DFT results

| compound | space group | case | functional | work function [eV] | measured |
|---|---|---|---|---|---|
| Co2Al | No. 123 | (103) slab | r²SCAN | 4.85 | - |
| Mn2Fe3Al | Cmmm | (100) surface | r²SCAN | 4.07 | - |
| Ti4Mn3Pt | No. 47 | (111) slab | r²SCAN | 3.69 | - |
| ThNi2Al | No. 194 | (10-13) slab, non-spin-polarized | r²SCAN | 3.40 | - |
| ScNi5 | No. 191 | (20-21) slab | r²SCAN | 4.21 | - |
| Co3Ni | No. 194 | (20-21) slab | r²SCAN | 4.77 | - |
| D03 Fe3Ga | No. 225 | (100) slab | r²SCAN | 4.19 | - |
| AuGa | No. 62 | (210) slab | r²SCAN | 4.66 | - |
| Ti3MoRh | No. 63 | (100) slab | r²SCAN | 4.38 | - |
| Fe2Co3Ga | No. 164 | (11-20) slab | r²SCAN | 4.77 | - |
| TaMn2B4 | Immm | (001) surface | r²SCAN | 3.40 | - |
| Ge3Te4 | No. 166 | (0001) slab | r2SCAN+rVV10 | 4.92 | - |
| TiV5 | P-1 | (111) surface | GGA-PBEsol | 4.02 | - |
| germanium ditelluride | No. 164 | (01-11) slab | r2SCAN+rVV10 | 4.91 | - |
| rock salt indium(III) phosphide | No. 225 | (110) slab | r²SCAN | 4.56 | InP (F-43m): work function = 4.65 eV ((110) face) |
| Fe2TcAl | No. 225 | (331) slab | r²SCAN | 4.47 | - |
| TiMnPt2 | No. 123 | (111) slab | r²SCAN | 4.49 | - |
| Y3Ni2Ga7 | No. 65 | (151) slab, non-spin-polarized | r²SCAN | 3.94 | - |
| tetragonal dichromium boride | - | (312) slab, non-spin-polarized | r²SCAN | 4.59 | Cr2B (phase not stated): work function = 2.46 eV (thermionic emission) |
| Ba4AsS2 | Cmcm | (011) surface | r²SCAN | 2.28 | - |
| Ca7Ge3N2 | No. 139 | (001) slab | r²SCAN | 3.33 | - |
| Yb2Fe3O7 | No. 194 | (10-10) slab | r²SCAN | 4.38 | - |
| theta-dinickel silicide | No. 194 | (11-20) slab, non-spin-polarized | r²SCAN | 5.09 | Ni2Si (Pnma): work function = 4.94 eV |
| hafnium pentatelluride | No. 63 | (010) slab | r2SCAN+rVV10 | 4.52 | - |
| Ag3Au5 | No. 65 | (111) slab | r²SCAN | 4.69 | - |
| Ti4ZnGa5 | No. 83 | (120) slab | r²SCAN | 4.21 | - |
| FeSbTe | No. 14 | (100) slab | r²SCAN | 4.68 | - |
| τ-MnAl | P4/mmm | (100) surface | r²SCAN | 4.10 | - |
| Zr3Ti2Si3 | No. 193 | (0001) slab | r²SCAN | 3.47 | - |
| MnNiSi2 | P21 | (100) surface | r²SCAN | 4.77 | - |
| Fe3Al2B2 | No. 65 | (101) slab | r²SCAN | 4.75 | - |
| Ag3Sb | Pmmn | (021) surface | r²SCAN | 4.48 | - |